Sc2Te (P4/nmm) by r²SCAN → formation energy per atom -0.89 eV per atom
Ca4TiN4 (P-1) by HSEsol → average volume per atom 15.3 Å3/atom; vs measured: volume = 15.77 Å³/atom (diffraction)
GaHfTaN4 (Imma) by HSE → calculated bandgap 0.61 eV
Al2S3 (Pbcn) by GGA-PBEsol → rigidity modulus 57 GPa, Young's modulus E 144 GPa
MoGa2 (Fddd), (001) surface plane, slab: large by r²SCAN → ΔE_H2O* (r2SCAN) -0.56 eV, ΔE_NH3* (r2SCAN) -0.91 eV, ΔEad(H2O) − ΔEad(NH3) from DFT with r²SCAN 0.34 eV
Ag14Sb12O37 (R3) by r²SCAN → average volume per atom 13.4 Å3/atom
NaCdInI2Br2 (Pnma) by r²SCAN → rigidity modulus 3 GPa, Young's modulus E 7 GPa
CsIr2Sb2 (I4/mmm) by r2SCAN+rVV10 → formation energy per atom -0.37 eV per atom